At the WC level, orthorhombic PtSi (Pnma) shows a DOS within ~0.2 eV of E$_F$ of 0.243 states/eV per atom.
According to MACE-MPA-0 (machine-learned potential), KNiS$_2$ (C2/c, monoclinic) (remark: doubtful: it relaxed to a cell whose proportions differ from the given one's by over 8%) has a mean atomic volume of 23.9 Å3/atom.
At the PET-OMAD-S (machine-learned potential) level, ordered Sn$_{0.5}$Ge$_{0.5}$S$_{0.5}$Te$_{0.5}$ (R3m, rhombohedral) shows a formation enthalpy of -0.26 eV atom⁻¹.
According to LDA, the (100) facet of SnSi$_2$CGe$_2$ (Imm2, orthorhombic) (film 5.4 angstroms in thickness) has a surface energy σ of 0.92 J/m².
According to r²SCAN, the (010) surface of Sc2GeHfO7 (Cm) (8.8 Å film) has a calculated electronic band gap of 4.45 eV.
According to HSE06@PBE, the (010) facet of AgBi$_2$S$_3$Br (P2$_1$/m, monoclinic) (film 4.0 angstroms in thickness) has an electron affinity (EA) of 3.67 eV.
At the PET-OMat-S (machine-learned potential) level, the (001) facet of sylvite (potassium chloride) (film 6.2 angstroms in thickness) shows a surface energy σ of 0.12 J/m². Measurements on it find a surface energy of 0.11 J/m² ((001) face, extrapolated to 0 K, cleavage or contact angle).
According to LDA, a neutral W(Mo) center (site 2 of 2) in Mo2ReS8W (Pmm2, orthorhombic) (24-atom cell, from the pure elements) (remark: doubtful: it includes the strain energy of another functional's geometry) has a defect formation enthalpy ΔH$_f$ of 0.10 eV.
According to MACE-MPA-0 (machine-learned potential), the (010) surface of Zr3TiN2 (Amm2) (11.5 Å film) has a surface energy σ of 1.95 J/m².
According to PBE, ZnIn2Te3Se (Cm) (remark: doubtful: it includes the strain energy of another functional's geometry) has a formation enthalpy of -0.43 eV atom⁻¹.
According to r²SCAN, Sc$_2$Al$_3$InN$_6$ (C2/m, monoclinic) (remark: doubtful) has a hole conductivity effective mass (directional harmonic mean) of 0.615 mₑ.
At the PBE+D3(BJ) level, Hf2SSe2Te (Pm) shows a formation enthalpy of -1.28 eV atom⁻¹.
At the WC level, the (001) facet of ZnSiO$_3$ (zinc metasilicate) (C2/m, monoclinic) (film 5.5 angstroms in thickness) shows an IP of 7.07 eV.
At the PW91 level, the (100) surface of HfO2 (P42/nmc) (7.2 Å film) shows a calculated smallest direct gap of 3.877 eV. In experiments on bulk HfO2 (monoclinic, P21/c), the smallest direct gap is 5.61 eV (powder, 300 K, diffuse reflectance).
At the PBE level, the (010) surface of In2AlP2Sb (Imm2) (4.3 Å film) shows an electron affinity (EA) of 3.63 eV.
At the r²SCAN level, the (100) facet of ordered W$_{0.6}$Mo$_{0.4}$ (C2/m, monoclinic) (film 12.8 angstroms in thickness) shows a vacuum work function of 4.39 eV.
According to SCAN, tetragonal germanium dioxide (remark: doubtful: it includes the strain energy of another functional's geometry) has a formation enthalpy of -1.85 eV atom⁻¹. Experiment gives it a formation enthalpy of -138.7 kcal/mol (tetragonal, 298 K).
At the PBEsol level, the (001) facet of orthorhombic iron ditelluride (film 11.5 angstroms in thickness) (remark: doubtful) shows a surface energy σ of 1.22 J/m².
According to SevenNet-0 (machine-learned potential), the (100) facet of BaMg$_2$Pb$_2$ (P4/nmm, tetragonal) (film 9.9 angstroms in thickness) has a surface energy σ of 0.37 J/m².
According to r²SCAN, a neutral missing Si atom ($\mathrm{v_{Si}}$) (next to 1 Ge, 4 Si and 5 W) in ordered W$_{0.75}$Mo$_{0.25}$Ge$_{0.25}$Si$_{1.75}$ (I4mm, tetragonal) (supercell size: 24 atoms) has a DOS within ~0.4 eV of E$_F$ of 0.316 states/eV per atom.
At the r²SCAN level, a neutral interstitial N atom ($\mathrm{N_{i}}$) in TiAl (titanium aluminide) (P$\bar{6}$m2, hexagonal) (supercell size: 36 atoms) shows a DOS within ~0.4 eV of E$_F$ of 0.901 states/eV per atom.
At the PBEsol level, neutral Mo on the Ta site ($\mathrm{Mo_{Ta}}$) in TaWMo (I4mm, tetragonal) (supercell size: 27 atoms) shows a DOS within ~0.4 eV of E$_F$ of 0.414 states/eV per atom.
According to PBEsol, the (0001) facet of Mo$_3$InSe$_3$ (P6$_3$/m, hexagonal) (film 4.5 angstroms in thickness) has a surface energy σ of 0.98 J/m².
At the PBEsol level, a neutral missing C atom ($\mathrm{v_{C}}$) (site 2 of 3) in HfZr$_3$C$_3$N (R3m, rhombohedral) (32-atom cell, chemical potentials of the pure elements) shows a defect formation enthalpy ΔH$_f$ of 1.52 eV.
At the PBE level, NiAgCu$_2$ (P$\bar{3}$m1, trigonal) shows a DOS within ~0.2 eV of E$_F$ of 0.583 states/eV per atom and a mean magnitude of the group velocity on the Fermi surface of 5.041 10⁵ m/s.
According to PBE, the (010) surface of PtNiGeSi (Pmc21) (11.8 Å film) (remark: doubtful: it includes the strain energy of another functional's geometry) has a surface energy σ of 1.72 J/m².
According to SevenNet-l3i5 (machine-learned potential), NiAs-type zirconium monotelluride (P6$_3$/mmc, hexagonal) has a formation enthalpy of -0.85 eV atom⁻¹.
According to PBEsol, ScHfRu2 (P4/mmm) has a DOS within ~0.2 eV of E$_F$ of 0.468 states/eV per atom and a mean magnitude of the group velocity on the Fermi surface of 5.967 10⁵ m/s.
At the revPBE level, the (100) facet of ordered InAs$_{0.6}$Sb$_{0.4}$ (Imm2, orthorhombic) (film 9.0 angstroms in thickness) shows an electron affinity (EA) of 3.89 eV.
According to PBE, the (001) facet of MoCrSiGe (P2$_1$, monoclinic) (film 4.8 angstroms in thickness) has a vacuum work function of 4.45 eV.
At the LDA level, a 2D slab of 3R-niobium diselenide (2L) shows a vacuum work function of 5.81 eV. As measured, NbSe2 (P63/mmc) has a work function of 5.9 eV.
At the PBEsol level, MgPtMnO$_4$ (Imma, orthorhombic) shows a crystal density of 6.960 g/cc, an average nearest-neighbor distance ⟨d$_{NN}$⟩ of 1.958 Å, a lattice parameter a of 5.714 Å, a b-axis length of 6.022 Å, a c-axis lattice parameter of 9.384 Å and an average bond length from Mn to its 6 closest atoms of 2.054 Å.